Computed values

When Ga3AlN4 (space group Pm) (-2% biaxial strain in the (001) plane) is calculated with DFT-PBE, the lattice parameter a is 5.090 angstrom, the unit cell dimension b is 3.131 angstrom, the lattice constant c is 5.601 angstrom, the crystallographic density Dx is 5.434 g cm⁻³, the mean nearest-neighbor separation is 1.918 angstrom and the smallest first-neighbour distance of aluminum is 1.887 angstrom.

When trigonal NiPd (space group P-3m1) is calculated with DFT-PBE, the lattice parameter a is 2.680 angstrom, the lattice constant c is 12.84 angstrom, the crystallographic density Dx is 10.29 g cm⁻³, the mean nearest-neighbor separation is 2.555 angstrom, the smallest first-neighbour distance of palladium is 2.631 angstrom and the longest Pd bond length in the first coordination shell is 2.837 angstrom.

We ran DFT-PBE on HfZrN2 (space group P-6m2) (-0.5% uniaxial strain along [1-100]) and found that its lattice parameter a is 3.163 angstrom, its lattice constant c is 5.476 angstrom, its crystallographic density Dx is 10.39 g cm⁻³, its mean nearest-neighbor separation is 2.273 angstrom, its smallest first-neighbour distance of nitrogen is 2.267 angstrom and its longest N bond length in the first coordination shell is 2.299 angstrom.

When orthorhombic cobalt monophosphide (space group Pnma) is calculated with DFT-r2SCAN, the lattice parameter a is 5.023 angstrom, the unit cell dimension b is 3.249 angstrom, the lattice constant c is 5.506 angstrom, the crystallographic density Dx is 6.646 g cm⁻³, the mean nearest-neighbor separation is 2.178 angstrom and the minimum nearest-neighbour distance for Co is 2.178 angstrom. In experiments on CoP (Pnma), a = 5.6 Å (oP8, on the paper's own axes) and the density is 6.24 g/cm³ (MnP type).

We ran DFT-PBEsol on tetragonal YMnSi (space group P4/nmm) and found that its lattice parameter a is 3.879 angstrom, its lattice constant c is 7.063 angstrom, its crystallographic density Dx is 5.374 g cm⁻³ and its mean nearest-neighbor separation is 2.564 angstrom. As measured, it has a = 3.97, c = 7.15 Å (powder).

We ran DFT-PBE on hexagonal Rb5CuSe3 (space group P-62m) ((11-20) biaxial strain, ε = +1%) and found that its lattice parameter a is 9.156 angstrom, its lattice constant c is 5.241 angstrom, its crystallographic density Dx is 3.205 g cm⁻³, its mean nearest-neighbor separation is 3.006 angstrom, its smallest first-neighbour distance of rubidium is 3.362 angstrom and its longest Rb bond length in the first coordination shell is 3.566 angstrom.

When α-LiFeO2-type lithium indate ((001) biaxial strain, ε = -1.2%) is calculated with DFT-PBEsol, the lattice parameter a is 4.287 angstrom, the lattice constant c is 9.468 angstrom, the crystallographic density Dx is 5.869 g cm⁻³, the mean nearest-neighbor separation is 2.150 angstrom, the smallest first-neighbour distance of oxygen is 2.150 angstrom and the longest O bond length in the first coordination shell is 2.196 angstrom. As measured, unstrained LiInO2 (tetragonal, α-LiFeO2 type, I41/amd) has a = 4.316, c = 9.347 Å (X-ray diffraction).

We ran DFT-PBEsol on orthorhombic ordered Si1.5Ge0.5C (space group Imm2) ((001) biaxial strain, ε = -3%) and found that its lattice parameter a is 3.031 angstrom, its unit cell dimension b is 9.940 angstrom, its lattice constant c is 4.951 angstrom, its crystallographic density Dx is 4.028 g cm⁻³, its mean nearest-neighbor separation is 1.956 angstrom and its smallest first-neighbour distance of germanium is 2.325 angstrom.

We ran DFT-r2SCAN on trigonal In2GaP2Bi (space group P3m1) and found that its lattice parameter a is 4.273 angstrom, its lattice constant c is 10.48 angstrom, its crystallographic density Dx is 5.716 g cm⁻³, its mean nearest-neighbor separation is 2.520 angstrom, its smallest first-neighbour distance of indium is 2.568 angstrom and its longest In bond length in the first coordination shell is 2.908 angstrom.

We ran DFT-PBE on layered hexagonal AlN (space group P63/mmc) (-2.4% uniaxial strain along [0001]) and found that its lattice parameter a is 3.333 angstrom, its lattice constant c is 4.087 angstrom, its crystallographic density Dx is 3.462 g cm⁻³, its mean nearest-neighbor separation is 1.925 angstrom, its smallest first-neighbour distance of nitrogen is 1.925 angstrom and its longest N bond length in the first coordination shell is 2.043 angstrom. In experiments on unstrained AlN (2H, P63mc), the density is 3.26 g/cm³.

When orthorhombic Ta2WReS8 (space group Pmm2) ((010) biaxial strain, ε = -1%) is calculated with PBE+D3(BJ), the lattice parameter a is 3.174 angstrom, the unit cell dimension b is 12.05 angstrom, the lattice constant c is 5.504 angstrom, the crystallographic density Dx is 7.798 g cm⁻³, the mean nearest-neighbor separation is 2.407 angstrom and the smallest first-neighbour distance of tantalum is 2.432 angstrom.

When orthorhombic Gd2Ru7Tl2In14 (space group Cmmm) is calculated with PBE+U, the lattice parameter a is 12.41 angstrom, the unit cell dimension b is 20.07 angstrom and the lattice constant c is 4.448 angstrom.

We ran DFT-PBE on monoclinic Mg5ZnO6 (space group P2/m) (-3.6% [001] uniaxial strain) and found that its lattice parameter a is 5.257 angstrom, its unit cell dimension b is 3.037 angstrom, its lattice constant c is 7.115 angstrom, its crystallographic density Dx is 4.136 g cm⁻³, its mean nearest-neighbor separation is 2.106 angstrom and its smallest first-neighbour distance of magnesium is 2.097 angstrom.

When O3-type sodium titanium disulfide is calculated with DFT-PBE, the lattice parameter a is 3.564 angstrom, the lattice constant c is 20.10 angstrom, the crystallographic density Dx is 3.042 g cm⁻³ and the mean nearest-neighbor separation is 2.579 angstrom. Experiment gives it a = 3.469, c = 20.58 Å (diffraction).

When monoclinic SnGe2Se3 (space group C2/m) (P = 3 GPa) is calculated with DFT-PBE, the lattice parameter a is 20.92 angstrom, the unit cell dimension b is 4.025 angstrom, the lattice constant c is 7.008 angstrom, the crystallographic density Dx is 5.974 g cm⁻³, the mean nearest-neighbor separation is 2.803 angstrom and the smallest first-neighbour distance of germanium is 2.777 angstrom.

When orthorhombic GeSi2O6 (space group C222) ((001) biaxial strain, ε = -1.2%) is calculated with DFT-PBEsol, the lattice parameter a is 5.081 angstrom, the unit cell dimension b is 8.936 angstrom, the lattice constant c is 5.750 angstrom, the crystallographic density Dx is 2.859 g cm⁻³, the mean nearest-neighbor separation is 1.628 angstrom and the smallest first-neighbour distance of silicon is 1.611 angstrom.